First-principles data

an optimally tuned hybrid with spin-orbit coupling gives wurtsalt N2ZnZr a theoretical band gap of 3.11 eV.
GW (G₀W₀@r²SCAN) predicts that Sr5Ga6O14 (strontium gallium oxide) in #14 (start: r²SCAN) has a theoretical band gap of 5.63 eV.
HSE06 gives beta-niobium oxynitride a theoretical band gap of 2.74 eV. When NbON (P21/c) is measured, the optical gap is 2.1 eV (at an unstated temperature, on a film).
DD-RSH-CAM with spin-orbit coupling gives CdO3Sb in #146 a theoretical band gap of 2.83 eV.
HSE06 predicts that spinel CuIn5S8 has a theoretical band gap of 1.14 eV. In the lab, CuIn5S8 (alloy, Fd-3m) shows a band gap of 1.28 eV (300 K, photoresponse edge of a surface barrier).
DD-RSH-CAM gives potassium tetrasilicate (K2Si4O9) in #2 a theoretical band gap of 9.46 eV.
r²SCAN+rVV10 predicts that K2Pb(SeO4)2 in R-3m has a theoretical band gap of 4.32 eV.
HSE06+D3 gives Cu2MgSnTe4 (copper magnesium tin telluride) in #121 a theoretical band gap of 1.06 eV.
r2SCAN gives CaAgBi in P63mc (remark: without spin-orbit coupling) a theoretical band gap of 0.08 eV.
HSE06 predicts that arsenopyrite-type RuSbTe has a theoretical band gap of 1.07 eV. In the lab, RuSbTe (P21/c) shows a band gap of 0.5 eV.
DD-RSH-CAM with spin-orbit coupling predicts that Na4TeO5 in P-1 has a theoretical band gap of 6.50 eV.
r²SCAN+rVV10 gives AgP3Si2 in #9 a theoretical band gap of 0.43 eV.